Computed values

With PBEsol, we obtain for tetragonal RuTa₂ in I4/mmm an elastic modulus C13 of 187.9 GPa, an elastic modulus C33 of 364.3 GPa, an elastic modulus C44 of 113.8 GPa, a Hill-averaged Poisson ratio of 0.360, a polycrystalline P-wave velocity of 4.785 km s⁻¹ and a transverse sound velocity v_t of the polycrystalline aggregate of 2.241 km s⁻¹. Calculations on Cr2Mn in Cmcm (-0.8% biaxial strain in the (010) plane) with r2SCAN+rVV10 yield an electronic density of states near the Fermi level (within about 0.2 eV) of 1.065 states/eV per atom, a strain energy per atom of 2.216 meV/atom and an average of the two in-plane principal stresses (tension taken as positive) of -4.181 GPa. With HISS, we obtain for monoclinic Sb₄Se₄TeS in P2/m ((001)-plane biaxial strain: -1.5%, cell clamped out of plane) a calculated band gap of 0.4 eV. With r2SCAN+rVV10, we obtain for trigonal Ga₂Ni₃Mn in P-3m1 ((0001)-plane biaxial strain: -1.5%) an electronic density of states near the Fermi level (within about 0.2 eV) of 0.579 states/eV per atom, a spin polarization around the Fermi energy of -28.44 %, a highest spin magnetic moment among all atomic sites of 3.720 μB, a strain energy per atom of 6.396 meV/atom and an average of the two in-plane principal stresses (tension taken as positive) of -5.895 GPa. With r2SCANh, we obtain for orthorhombic Lu₃LaO₆ in Pmn2₁ ((100)-plane biaxial strain: -1%) a calculated band gap of 3.7 eV. With PET-OMat-S (machine-learned potential), we obtain for Cd3ZnSe4 in P3m1 a cell volume per atom of 28 A^3/atom. Calculations on In2BN2As in P3m1 with PBEsol yield a lowest ω_opt(Γ) (< 0 if imaginary) of -230.6 1/cm. When unstrained CuLuSi (P63/mmc) is measured, the volume is 17.33 Å³/atom (diffraction). With r2SCAN, we obtain for hexagonal CuLuSi in P6₃mc ((0001)-plane biaxial strain: +3%) a cell volume per atom of 18 A^3/atom. Calculations on tetragonal In₃AsSb₂ in I-4m2 with HSE06 yield an E_f of -0.3 eV atom⁻¹. In experiments on NbSe2Br2 (P-1), a = 6.66, b = 6.72 Å (on the paper's own axes). With r2SCAN+D3(BJ), we obtain for triclinic NbSe₂Br₂ in P-1 a unit-cell edge length a of 6.683 angstrom, a lattice constant b of 6.735 angstrom, a lattice constant c of 7.416 angstrom, a density of 5.229 g/cc and a mean nearest-neighbour (NN) spacing of 2.540 angstrom. Calculations on orthorhombic Zn₃TeS₂ in I2₁2₁2₁ with HISS yield a calculated lowest direct bandgap of 2.469 eV. With HSE06, we obtain for tetragonal MnKSe₂ in I-4m2 a magnetic moment per atom of 1.0 Bohr magnetons per atom. With r2SCAN+D3(BJ), we obtain for monoclinic BiSb₃SSeTe₄ in Cm a density of 6.480 g/cc, a mean nearest-neighbour (NN) spacing of 2.904 angstrom, a unit-cell edge length a of 20.20 angstrom, a lattice constant b of 4.200 angstrom, a lattice constant c of 7.277 angstrom and an angle between the a and c axes of the conventional cell of 96.92 deg. As measured, unstrained MgWO4 (wolframite, P2/c) has a highest zone-centre phonon of 916.8 cm⁻¹ (highest Raman-active mode (Ag); infrared modes not listed, Raman spectroscopy). With PBEsol, we obtain for wolframite-type magnesium tungsten oxide ((001)-plane biaxial strain: -0.8%) (remark: without LO-TO splitting) a maximum zone-center phonon frequency (no LO-TO splitting) of 909 1/cm. Calculations on orthorhombic Al₂ZnNiIr₂Ti₃ in Amm2 with PBEsol yield a lowest ω_opt(Γ) (< 0 if imaginary) of 94.36 1/cm. Calculations on Sr4ZnIn in P4/mmm (+2.4% uniaxial strain along [001], other dimensions held) with SevenNet-0 (machine-learned potential) yield a lowest ω_opt(Γ) (< 0 if imaginary) of 31.01 1/cm.